Calculated properties

perite (BiPbO2Cl) by HSE06 -> theoretical band gap 3.08 eV; vs expt.: optical gap 2.45 eV (at an unstated temperature, by diffuse reflectance, on a powder)
Pb3ScAl3O14P2 [P321] by r2SCAN+rVV10 -> theoretical band gap 3.95 eV
B2 ZnSm by PBE (remark: 4f levels left out) -> theoretical band gap 0.00 eV
PaF5 (protactinium(V) fluoride) [P4/n] by HSE06 -> theoretical band gap 5.75 eV
Ge2As2Te5 [P-3m1] by HSE06 -> theoretical band gap 0.49 eV
Na2CuIO6 [P21/c] by r²SCAN -> theoretical band gap 0.57 eV
Fe2MnO6 [P312] by r2SCAN+U -> theoretical band gap 0.78 eV
MoHfBa2O6 [I4/mmm] by r2SCAN+U -> theoretical band gap 0.80 eV